Calculated properties

HSE06 gives Ba$_{2}$GaNbO$_{6}$ (#225) a volume of 13.0 Å^3/atom.

r²SCAN+D3(BJ)-ATM predicts that 2H-TaS$_{2}$ (-0.5% biaxial strain in the (0001) plane) has a volume of 19.3 Å^3/atom. In experiments on unstrained TaS2 (P63/mmc), the volume is 19.18 Å³/atom (diffraction).

PBEsol gives Hf$_{4}$Zr$_{4}$CN (#12) a volume of 18.3 Å^3/atom.

MACE-MPA-0 (machine-learned potential) gives Mg$_{2}$AlBiO$_{6}$ (#146) (+1.6% biaxial strain in the (0001) plane) a volume of 11.3 Å^3/atom.

r²SCAN+rVV10 gives Ta$_{2}$NbWSe$_{8}$ (#25) a volume of 22.0 Å^3/atom.

r2SCAN predicts that V3Pt (Pm-3m) has a volume of 13.8 Å^3/atom. Experiment gives it a volume of 15.04 Å³/atom (diffraction).

r2SCAN predicts that HfAg$_{3}$ (#129) has a volume of 18.6 Å^3/atom.

PET-OMat-S (machine-learned potential) predicts that Fe$_{3}$B$_{2}$ (#127) (at 3 GPa) has a volume of 8.5 Å^3/atom.